Computed values

At the PBEsol-1/2 level, trigonal BaCu₂GeS₄ (P3₁21) (single point on the r2SCAN geometry) shows a calculated bandgap of 1.92 eV. In the lab, BaCu2GeS4 (P3121) shows a band gap of 2.49 eV (UV-vis diffuse reflectance).
At the evGW0 level, orthorhombic barium zinc oxysulfide (Cmcm) (single point on the r2SCAN geometry) shows a calculated bandgap of 4.20 eV. In experiments on it, the band gap is 3.9 eV (powder, diffuse reflectance).
According to RPBE, alpha-potassium nitrate (Pnma) has a static k value of 5.7. When it is measured, the static permittivity is 4.37 (powder, 293 K, radio-frequency dielectric measurement).
According to revPBE, spessartine (Mn₃Al₂Si₃O₁₂) has an a-axis lattice constant of 11.812 Å. Experiment gives it a = 11.62 Å (spessartine).
At the DFT (LDA) level, orthorhombic silver tungstate (Pnn2) shows a formation enthalpy of -1.45 eV per atom. Measurements on Ag2WO4 (phase not stated) find a formation enthalpy of -965.71 kJ/mol, or -1.4298 eV/atom.
According to SCAN, tetragonal bismuth copper oxyselenide (P4/nmm) has a volume per atom of 17.2 Å^3/atom.
At the rVV10 level, Heusler Ru2HfSn (Fm-3m) shows a formation enthalpy of -0.56 eV per atom.
According to vdW-DF3-opt2, Na2Ti2Sb2O (I4/mmm) has a volume per atom of 20.1 Å^3/atom. Experimentally, it has a volume of 20.40 Å³/atom (diffraction).
According to DFT-PBEsol, K3Ta2AsS11 (Cc) has a formation enthalpy of -0.86 eV per atom.
At the PBE0 level, LuN (Fm-3m) shows a calculated lowest direct bandgap of 2.28 eV. Experiment gives LuN (Fm-3m) a smallest direct gap of 1.55 eV (optical absorption edge).
At the DFT-HSE06 level, cubic mercuric fluoride (Fm-3m) shows a calculated lowest direct bandgap of 2.90 eV.
According to B3LYP, ZrAu2 (I4/mmm) has an a-axis lattice constant of 3.645 Å and a lattice constant c of 8.857 Å. In the lab, it shows a = 3.544, c = 8.732 Å (MoSi2 type).
At the DFT-r2SCAN level, grossite (calcium dialuminate) shows an energy of cohesion of 6.34 eV per atom.
According to DFT-r2SCAN, alpha-molybdenum disilicide has an energy of cohesion of 5.46 eV per atom.
According to AM05, orthorhombic barium orthosilicate (Pnma) has an a-axis lattice constant of 7.478 Å, a cell parameter along the b axis of 5.784 Å and a lattice constant c of 10.273 Å. In experiments on Ba2SiO4 (Pnma), a = 7.507, b = 5.811, c = 10.22 Å (powder XRD, on the paper's own axes).
At the PBE+D3 level, orthorhombic cobalt gallate (Imma) (remark: D3 may have made this false) shows a spin contribution to the Co magnetic moment of 2.45 Bohr magnetons.
At the HSE06+D3 level, Ce3Ga3Ge2O10S3 (P-62c) shows a calculated bandgap of 3.14 eV.
According to HSEsol, filled skutterudite LaRu₄P₁₂ has a bulk modulus B of 196 GPa. Experimentally, it has a bulk modulus of 172 GPa (filled skutterudite).
According to BEEF-vdW, monoclinic copper(II) fluoride (remark: in its own antiferromagnetic order) has a magnetic moment per atom of 0.00 μ_B/atom.
At the revPBE level, cubic barium titanate shows a bulk modulus B of 153 GPa. When BaTiO3 (Pm-3m) is measured, the bulk modulus is 200 GPa (cubic perovskite).
According to r2SCANh, rhombohedral barium chromate(V) (R-3m) has an a-axis lattice constant of 5.741 Å and a lattice constant c of 21.323 Å. Measurements on it find a = 5.741, c = 21.389 Å (298 K, powder X-ray diffraction).
According to DFT-PBE, monoclinic strontium aluminate (P2₁) has an a-axis lattice constant of 5.210 Å, a cell parameter along the b axis of 8.913 Å, a lattice constant c of 8.541 Å and a ∠(a, c) of 93.55 degrees. In experiments on SrAl2O4 (P21), a = 8.447, b = 8.816, c = 5.163 Å (diffraction, on the paper's own axes).
At the vdW-DF3-opt2 level, monoclinic CuNb₃O₈ (P2₁/c) shows an a-axis lattice constant of 7.516 Å, a cell parameter along the b axis of 5.065 Å, a lattice constant c of 15.284 Å and a ∠(a, c) of 107.30 degrees. Experiment gives it a = 7.536 Å (powder X-ray diffraction, on the paper's own axes).
According to BLYP, rocksalt sodium iodide has a Γ-point TO mode frequency of 82.4 cm⁻¹. When it is measured, the zone-centre TO phonon is 117 cm⁻¹ (infrared reflectivity oscillator fit).